First-principles data

At the r2SCAN+D3(BJ) level, K2Te [Fm-3m] shows a calculated band gap of 2.7 eV.

According to PBE+D3(BJ), hexagonal TaMoSe2Te2 [P-6m2] has a density of 8.564 g/cm³, a mean distance to the nearest neighbour of 2.665 Å, a lattice constant a of 3.402 Å, a lattice constant c of 13.35 Å and a mean distance from the Ta site to its 6 nearest neighbours of 2.777 Å.

According to GGA-PBE, orthorhombic Sn8S2Se3Te3 [Pmm2] (ε_biax = +2% in the (010) plane) has an energy relative to the unstrained cell of 4.285 meV/atom and a mean in-plane stress, positive in tension of 1.123 GPa.

At the GGA-PBEsol level, orthorhombic RuWO5 [Amm2] shows a longest distance from O to its first shell of neighbours of 2.096 Å.

At the PET-MAD-S 1.6 (machine-learned potential) level, rhombohedral ordered Sn0.125Si0.875C [R3m] (shear strain of +4.5% between the [11-20] and [1-100] directions) shows an energy relative to the unstrained cell of 11.88 meV/atom and a shear stress of 7.754 GPa.

At the GGA-PBE level, rhombohedral Mg2ZrTiS6 [R3] shows an energy of formation of -1.4 eV/atom.

According to rev-vdW-DF2, tetragonal TlAl2CAs [P4mm] (constrained to the TlAl2CP lattice) has a mean distance to the nearest neighbour of 2.250 Å and a mean distance from the As site to its 4 nearest neighbours of 2.506 Å.

According to DFT-LDA, cubic Fe3RhN [Pm-3m] has a bulk modulus of 207 GPa.

At the DFT-LDA level, CSi4 [R-3m] shows a volume of 15 Å³/atom.

At the RPBE level, cubic TiO2 [Fd-3m] (ε_biax = -2.25% in the (110) plane) shows a volume of 25 Å³/atom. As measured, unstrained TiO2 (P42/mnm) has a volume of 10.39 Å³/atom (300 K, diffraction).

According to MS2, AlPO4 [I-4] has a mean electron mass of 0.56 m_e.

According to GGA-PBEsol, a 2D form of ZrSnS4 (+0.8% in-plane uniaxial strain perpendicular to the shortest lattice vector) has an energy relative to the unstrained cell of 0.291 meV/atom and a uniaxial stress, positive in tension of 0.443 N/m.